DFT results

Hg6Se4TeS [Cm] by PET-OMAD-S+D3(BJ) (machine-learned potential) => volume 28.1 Å^3/atom
Ge3Sn2C3 [Fmm2] by PBEsol => volume 16.3 Å^3/atom
gamma''-Ni3Nb by PBEsol => volume 11.9 Å^3/atom; vs measured: volume 12.14 Å³/atom (diffraction)
Sc3C2 [P-3m1] by HSE06 => volume 16.7 Å^3/atom